First-principles data

Compound & Symmetry & Case & Method & Remark & Volume [Å³ per atom] & measured \\
\hline
orthorhombic Zn5SSe2Te2 & #44 & -1.6% uniaxial strain along [100] & r²SCAN & - & 24 & - \\
tetragonal Pb2ZrSnO6 & #99 & - & MACE-MPA-0 (machine-learned potential) & - & 15 & - \\
trigonal AgCu5Sn6 & #164 & - & PBEsol & - & 19 & - \\
monoclinic Co2Ni2GeSi3 & #6 & +2% uniaxial strain along [001] & MACE-MPA-0 (machine-learned potential) & - & 12 & - \\
CoZnO2 & P3m1 & - & PET-OMat-S (machine-learned potential) & not the ground state & 12 & - \\
Cd8S5Se3 & Pm & - & LDA & - & 25 & - \\
Pb3CdS4 & R-3m & +3% biaxial strain in the (0001) plane & LDA & - & 24 & - \\
trigonal Sn2SbAuTe5 & #156 & - & rev-vdW-DF2 & - & 30 & - \\
tetragonal ScAlO3 (scandium aluminate) & #140 & - & SevenNet-0 (machine-learned potential) & - & 10 & ScAlO3 (Pnma): volume = 9.30 Å³/atom (diffraction) \\
cubic CsRbBiTlCl6 & #216 & - & PBEsol & - & 36 & - \\
monoclinic W3MoGeSi7 & #6 & -1% biaxial strain in the (010) plane & PET-OMat-S (machine-learned potential) & - & 14 & - \\
monoclinic CoPtNi6Si4 & #6 & -0.8% uniaxial strain along [010] & MACE-MPA-0 (machine-learned potential) & - & 11 & - \\
CdZn5S5Se & P3m1 & -0.8% biaxial strain in the (10-10) plane & PET-OMat-S (machine-learned potential) & - & 21 & - \\
B2 TiZn & - & - & PBE & - & 15 & - \\
monoclinic Pt3Cd4 & #12 & - & PBE & - & 21 & - \\
cubic Cs2HgInBr6 & #225 & at 1.5 GPa & PBE & - & 34 & - \\